Calculated properties

| Compound | Space group | observed | Method | Remark | Result |
|---|---|---|---|---|---|
| wurtzite magnesium telluride | - | formation enthalpy = -209.3 kJ/mol (wurtzite, 298 K) | r2SCAN+rVV10 | - | formation energy from the elements -1.03 eV atom⁻¹ |
| tetragonal Cl4CuGa | P-42c | volume = 24.90 Å³/atom (288 K, diffraction) | r2SCAN+rVV10 | - | mean atomic volume 23.6 Å³ per atom |
| tetragonal KSi2Zn2 | I4/mmm | - | DFT-PBE | - | total magnetic moment per atom 0.00 μB per atom |
| post-aragonite calcium carbonate | - | CaCO3 (R-3c): cohesive energy = 2850 kJ/mol (standard enthalpy of atomization); CaCO3 (calcite, R-3c): density = 2712 kg/m³, or 2.712 g/cm³ | r2SCAN+rVV10 | - | density 3.23 g/cm^3; signed distance to the hull of all other phases (positive above) 131 meV atom⁻¹; cohesive energy per atom 6.05 eV atom⁻¹ |
| monoclinic SbSe2Tl | P21/m | SbSe2Tl (monoclinic, P21): band gap = 0.82 eV (single crystal) | DFT-HSE06 | - | theoretical smallest direct band-gap energy Eg,dir 1.23 eV; theoretical electronic band gap Eg with SOC included 0.95 eV |
| NdTaO4 | C2/c | - | DFT-PBE | 4f moments left out | total magnetic moment per atom 0.00 μB per atom |
| orthorhombic ferric chloride | Imm2 | - | r2SCAN+U+rVV10 | - | total magnetic moment per atom 0.00 μB per atom |
| hexagonal AgNaRb2Se2 | P-6m2 | - | r2SCAN+rVV10 | - | mean atomic volume 29.8 Å³ per atom |
| rhombohedral lithium hexafluorophosphate | R-3 | - | DFT-HSE06 | - | theoretical smallest direct band-gap energy Eg,dir 10.80 eV |
| tetragonal CMgMn3 | P4mm | - | DFT-r2SCAN | - | mean atomic volume 13.4 Å³ per atom |
| orthorhombic Cs3F5Sn | Cmc21 | - | r2SCAN+rVV10 | - | total magnetic moment per atom 0.00 μB per atom |
| tetragonal ordered ThAuIn0.5Al0.5 | P-4m2 | - | DFT-r2SCAN | - | total magnetic moment per atom 0.00 μB per atom |
| LiErSe2 | R-3m | - | r2SCAN+rVV10 | - | formation energy from the elements -1.96 eV atom⁻¹ |
| orthorhombic dichromium boride | Fddd | - | DFT-PBE | - | bulk elastic modulus 293 GPa |
| YCrB4 | Cmmm | YCrB4 (Pbam): volume = 9.87 Å³/atom (diffraction) | DFT-PBE | - | mean atomic volume 9.8 Å³ per atom |
| tetragonal CuO5Ra4 | I4/m | - | r2SCAN+rVV10 | - | theoretical smallest direct band-gap energy Eg,dir 1.15 eV |
| K2Mn3S4 | Pccm | - | r2SCAN+rVV10 | the magnetic order is undecided | maximum on-site magnetic moment 3.87 μB; μ_0M_s 0.02 T; abs(P(EF)) 26 %; energetic preference for ferromagnetism over the lowest-lying alternative ordering -277 meV per magnetic atom |
| tetragonal AlBLi2O4 | I-4 | - | r2SCAN+U | - | total magnetic moment per atom 0.00 μB per atom |
| triclinic MoO6Zr2 | P-1 | - | r2SCAN+rVV10 | - | average potential for lithium uptake down to 0.05 V 1.17 V; Li storage capacity down to 0.05 V 430 mAh/g; volume change on Li uptake down to 0.05 V 46 % |
| hexagonal niobium monosulfide | P-6m2 | volume = 15.55 Å³/atom (diffraction) | DFT-r2SCAN | - | mean atomic volume 15.6 Å³ per atom |
| CaFeO3 | R3 | - | DFT-r2SCAN | - | mean atomic volume 11.7 Å³ per atom |
| Li2BeCl4 | I-4 | - | r2SCANh | - | mean atomic volume 20.7 Å³ per atom |
| triclinic Br6Cl14Cs10Cu9 | P-1 | - | DFT-r2SCAN | - | density 3.45 g/cm^3; signed distance to the hull of all other phases (positive above) 29 meV atom⁻¹; cohesive energy per atom 3.15 eV atom⁻¹ |
| monoclinic AgITe2 | P21/c | - | r2SCAN+rVV10 | - | mean atomic volume 33.5 Å³ per atom |